* Ga2MnS4 (#82), bands: r2scan, kelvin: 600: r2SCAN+DMFT on the frontier bands at 600 K, paramagnetic paramagnetic DMFT energy gap in a low-energy model of the frontier bands 2.9 eV, long-lived local moment along one axis from paramagnetic DMFT on the frontier bands 5 μ_B; vs experiment: Ga2MnS4 (I-4): band gap = 3.75 eV (single crystal, along c, spectroscopic ellipsometry)
* Lu2Ru2O7 (Fd-3m), bands: r2scan, kelvin: 600: r2SCAN+DMFT on the frontier bands at 600 K, paramagnetic paramagnetic DMFT energy gap in a low-energy model of the frontier bands 1.2 eV, long-lived local moment along one axis from paramagnetic DMFT on the frontier bands 2 μ_B